First-principles data

crystal  space group  case  functional  remark  result  observed
GdTlS₂  R3̄m, no. 166  phosphorus substituting for sulfur, 7.14% P-doped  PBEsol  -  lattice constant a 4.014 Å; lattice constant c 21.86 Å; mean distance from the doped site to its 3 nearest neighbours 2.818 Å; change in volume per atom -0.539 %  -
Li₆P₂Te₃Se₅  P1, no. 1  -  BLYP  -  theoretical band gap 1.03 eV  -
Ag₄Al₃  Fmmm, no. 69  -  PBEsol  -  theoretical band gap 0.00 eV  -
As₂S₂Se  P2₁/c, no. 14  two-dimensional crystal, 1L nanosheet  r2SCAN+D3(BJ)  -  hole mass (harmonic mean over directions) 1.241 m_e  -
Ga₄NPAs₂  Amm2, no. 38  neutral vacant gallium site (next to 2 N), 32-atom host supercell, chemical potentials taken from the elemental phases  LDA  doubtful: it includes the strain energy of another functional's geometry  formation energy 2.18 eV  -
Rb2Li2ThO4  C2/m  -  PBEsol  -  formation energy -2.33 eV per atom  -
SiSb₄Te₇  P3̄m1, no. 164  bismuth substituting for silicon, substitution level 1/4  optB86b-vdW  -  theoretical gap between filled and empty levels 0.000 eV  -
FePt2Ni  I-4m2  (100) surface, 3.7 Å film  r2SCAN+rVV10  -  density of states within about 0.2 eV of the Fermi level 0.875 states/eV per atom; largest spin moment on one atom 3.457 μB  -
Cu₂HgGeS₃Te  Cm, no. 8  -  r2SCAN  doubtful: the gap is so narrow that the bands may be inverted  electron effective mass 0.07 electron masses  -
Sc₅GaTe₄  I4/m, no. 87  neutral vacant tellurium site, 30-atom simulation cell  HISS  -  density of states within about 0.4 eV of the Fermi level 0.405 states/eV per atom  -
Sc2TiNbGe2  P-4m2  (001) surface, 7.3 Å film  r2SCAN  -  work function 2.69 eV  -
CaGa₄O₇  C2/c, no. 15  phosphorus substituting for oxygen (site 1 of 4), substitution level 1/14  r2SCAN+D3(BJ)-ATM  doubtful: the k-mesh, or the interpolation on it, may be too coarse  net spin moment of the cell 0.500 μB; largest spin moment on one atom 0.199 μB  -
Cd5ZnSe6  P31m  -  PBEsol  -  formation energy -0.57 eV per atom  -
Hf₃TaS₇Se  P3m1, no. 156  neutral vacant hafnium site (site 3 of 3), 36-atom simulation cell  rVV10  -  density of states within about 0.4 eV of the Fermi level 0.320 states/eV per atom  -
GaP  P42/mnm  (001) surface, 5.8 Å film  HSE12  -  ionization energy 5.87 eV  GaP (F-43m): ionisation energy = 5.86 eV
TaSi₆C₇  R3m, no. 160  -  r2SCAN  -  lattice constant a 3.116 Å; lattice constant c 54.40 Å  -
La₂RuPd(110) surface  Fm3̄m, no. 225  film thickness 7.5 Å  PBEsol  -  surface energy 1.02 J/m²  -
double perovskite La₂ZnTiO₆(010) surface  -  film thickness 8.4 Å  HSE12s  -  theoretical band gap 4.88 eV  bulk La2ZnTiO6 (P21/c): band gap = 3.9 eV (powder, diffuse reflectance)
Nb₃ReSe₈  -  bismuth substituting for niobium (site 3 of 3) in a sheet, substitution level 1/9  TM  doubtful  work function 5.33 eV  -
MgLuAlO₄  R3m, no. 160  neutral vacant oxygen site (next to 1 Al), 28-atom simulation cell  HSE06  -  theoretical widest gap near the Fermi level 2.740 eV; theoretical gap between filled and empty levels 2.740 eV  -
AuSn₃Sb₂  I4/mmm, no. 139  germanium substituting for tin (next to 4 Au and 2 Sb), substitution level 1/15  r2SCAN  -  substitution energy 0.79 eV  -
Fe₃Co₂Ni₇  Amm2, no. 38  neutral carbon at an interstitial site, 24-atom host supercell, chemical potentials taken from the elemental phases  HSE06  doubtful: it includes the strain energy of another functional's geometry  formation energy 2.05 eV  -
Rb₂P₂MnS₆(010) surface  P2₁/c, no. 14  film thickness 18.3 Å  PBEsol  -  largest spin moment on one atom 4.315 μB  -
Ga4PAs3  Pm  -  HISS  -  theoretical widest gap near the Fermi level 2.109 eV; theoretical gap between filled and empty levels 2.109 eV  Ga4PAs3 (alloy, F-43m): band gap = 1.72 eV (film, photoluminescence)
In₄GaP₄As  I4̄m2, no. 119  selenium substituting for phosphorus (next to 4 In), substitution level 1/12  r2SCAN  -  lattice constant a 4.167 Å; lattice constant c 29.49 Å; mean distance from the doped site to its 4 nearest neighbours 2.722 Å; change in volume per atom 1.939 %  -
Ba₂PtPdGa₆  R3̄m, no. 166  -  HSE06  doubtful: it includes the strain energy of another functional's geometry  formation energy -0.65 eV per atom  -
Sc₂IrCoGa₄(010) surface  Amm2, no. 38  film thickness 6.1 Å  BLYP  doubtful: it includes the strain energy of another functional's geometry  surface energy 1.16 J/m²  -
BaCuSn₃  I4mm, no. 107  -  MACE-MPA-0 (machine-learned potential)  -  elastic constant C44 21.23 GPa; Poisson's ratio (Hill average) 0.344; longitudinal speed of sound in a polycrystal 3.214 km/s; transverse speed of sound in a polycrystal 1.568 km/s; elastic Debye temperature 173.8 K  -
TiNi₂Cu  P4/mmm, no. 123  platinum substituting for nickel, 12.5% Pt-doped  r2SCAN  -  density of states within about 0.4 eV of the Fermi level 0.471 states/eV per atom  -
Hf₂TiSe₆  P3̄1m, no. 162  -  optB86b-vdW  -  density of states within about 0.2 eV of the Fermi level 0.133 states/eV per atom  -
Nb₂PdAl₃(101̄0) surface  P6₃/mmc, no. 194  film thickness 4.5 Å  vdW-DF-C09  -  density of states within about 0.2 eV of the Fermi level 0.976 states/eV per atom  -
Zr₂Ni₂P₃  P1̄, no. 2  palladium substituting for nickel (site 1 of 2), substitution level 1/8  PBEsol  -  density of states within about 0.4 eV of the Fermi level 0.441 states/eV per atom  -